Calculations on OP8Se11 (space group P1) with MACE-MPA-0+D3(BJ) (machine-learned potential) yield a formation energy of -0.11 eV/atom. As measured, Si3N4 (P31c) has an optical gap of 5.6 eV (powder, diffuse reflectance edge). Calculations on alpha-Si3N4 (space group P31c) with GFN1-xTB (tight binding) yield a calculated smallest direct gap of 4.817 eV.